First-principles data

Compound; Symmetry; System; Theory; Result; expt.
NbCsTeO6; Ima2; (100) slab; r2SCAN; surface energy per unit area 1.08 J m⁻²; -
MnAlSi (manganese aluminum silicide); P4/nmm; -; PBEsol; "shear modulus 148 GPa; Young's modulus 349 GPa"; -
GaSnTaO6; P42nm; (110) surface; r2SCAN; surface energy per unit area 1.13 J m⁻²; -
HfVO5 (hafnium vanadium oxide); P2/c; -; r2SCAN+U; "shear modulus 28 GPa; Young's modulus 69 GPa"; -
Pd5Be4Se (palladium beryllium selenide); I4/mmm; -; PBEsol; net spin moment 0.00 μB/atom; -
intermetallic Co2NiPt4Au2; C2/m; -; r2SCAN; atomic volume 14.7 Å³/atom; -
Pd3S8 (palladium sulfide); R-3; -; r2SCAN; incompressibility 76 GPa; -
zinc-blende GaSb; F-43m; -; HSE06; "calculated minimum direct energy gap 0.88 eV; calculated Eg^SOC 0.64 eV"; band gap 0.81 eV (zincblende, 4 K), band gap 0.68 eV (300 K)